{"formula": "C7H5Br2NO2", "sg": "P-1", "case": "under uniaxial strain of -3% in the [001] direction", "xc": "r²SCAN+D3(BJ)", "volume [Å³/atom]": 12.0, "lab value": "unstrained C7H5Br2NO2 (P-1): volume = 12.35 Å³/atom (293 K, diffraction)"}
{"formula": "rutile NbO2", "xc": "DFT-PBEsol", "volume [Å³/atom]": 11.6, "lab value": "NbO2 (I41/a): volume = 11.72 Å³/atom (diffraction)"}
{"formula": "Al1 Pb1 Ta4", "sg": "I422", "xc": "DFT-HSE06", "volume [Å³/atom]": 18.6}
{"formula": "ordered In0.5Al0.5P0.25As0.75", "sg": "Cmm2", "case": "under biaxial strain of +3% in the (001) plane", "xc": "DFT-r2SCAN", "volume [Å³/atom]": 25.5}
{"formula": "Ge5S4Se6", "sg": "P3m1", "xc": "r²SCAN+D3(BJ)", "volume [Å³/atom]": 21.5}
{"formula": "WMn2Ge", "sg": "P4/mmm", "case": "+0.75% biaxial strain in the (001) plane", "xc": "r²SCAN-L", "volume [Å³/atom]": 12.8}
{"formula": "Br5 Cl1 Rb2 Sn1", "sg": "I4mm", "xc": "SCAN+rVV10", "volume [Å³/atom]": 32.2}
{"formula": "Cs2TlRhF6", "sg": "Fm-3m", "xc": "PET-MAD-S 1.6 (machine-learned potential)", "volume [Å³/atom]": 19.6}
{"formula": "ordered ZrSe0.75S0.25", "sg": "C2", "xc": "GFN1-xTB (tight binding)", "volume [Å³/atom]": 21.5}
{"formula": "Mo3 Se6 Ta1 Te2", "sg": "Cm", "case": "under uniaxial strain of -1% in the [100] direction", "xc": "rVV10", "volume [Å³/atom]": 22.9}
{"formula": "Mg4 O7 Zn3", "sg": "R3m", "xc": "rigid-ion Morse (force field)", "volume [Å³/atom]": 9.3}
{"formula": "Al1 Lu4 Mg3", "sg": "P4/mmm", "xc": "r²SCAN+D3(BJ)+SOC", "volume [Å³/atom]": 23.9}
{"formula": "Bi1 F6 Ti1", "sg": "R-3", "case": "under uniaxial strain of +1.5% in the [0001] direction", "xc": "PET-OMat-S (machine-learned potential)", "remark": "doubtful: it relaxed to a cell whose proportions differ from the given one's by over 8%", "volume [Å³/atom]": 18.0}
{"formula": "Au5 Cu1 In2", "sg": "Pmm2", "case": "under biaxial strain of -1% in the (010) plane", "xc": "DFT-r2SCAN", "volume [Å³/atom]": 17.8}
{"formula": "Hf1 Se4 W1", "sg": "P2/m", "case": "under biaxial strain of +0.75% in the (001) plane", "xc": "rVV10", "volume [Å³/atom]": 23.4}
{"formula": "Cd3 S4 Sn1", "sg": "Pm", "xc": "DFT-PBEsol", "volume [Å³/atom]": 25.5}